Computed values

| Compound | Symmetry | Functional | Heat of formation [eV/atom] | observed |
|---|---|---|---|---|
| triclinic ZrCCl$_8$ | P$\bar{1}$ | r2SCAN+rVV10 | -1.2 | - |
| hexagonal Mn-Pd-Ga compound MnPdGa | P6$_3$/mmc | r2SCAN | -0.5 | - |
| rhombohedral cesium palladium arsenide (CsPd$_4$As$_2$) | R$\bar{3}$m | r2SCAN | -0.4 | - |
| ScPt | Pnma | r2SCAN | -1.3 | ScPt (Pm-3m): formation enthalpy -209.6 kJ/mol, or -1.086 eV/atom |
| triclinic I$_5$Br$_2$Cl | P1 | r2SCAN+D4 | -0.1 | - |
| tetragonal potassium titanium fluoride (K$_2$Ti$_3$F$_{12}$) | I4mm | r2SCAN+U | -3.5 | - |
| cubic Ho-In compound HoIn | Pm$\bar{3}$m | r2SCAN | -0.6 | - |
| trigonal Th-Zr-Pt-Sn compound Th$_3$Zr$_2$Pt$_5$Sn$_5$ | P3m1 | r2SCAN | -1.1 | - |